## ordered Ba$_{0.5}$Ca$_{0.5}$ZrO$_{3}$ (space group I-42m, #121), in the unit cell of BaSrZr$_{2}$O$_{6}$
DFT-r2SCAN results
computed VBM–CBM gap: 4.15 eV

## ordered Ge$_{0.5}$Si$_{0.5}$O$_{2}$ (space group Cmmm, #65), +1.5% biaxial strain parallel to (001)
GLLB-SC results
computed VBM–CBM gap: 5.17 eV

## InGa3O6 (space group R3)
HSE06@PBE results
computed VBM–CBM gap: 3.42 eV
lab value: In0.5Ga1.5O3 (alloy, monoclinic beta-Ga2O3 type (dominant), C2/m): band gap 4.55 eV (film)

## sodium carbide (NaC) (space group I4$_{1}$/acd, #142)
DFT-PBEsol results
computed VBM–CBM gap: 3.26 eV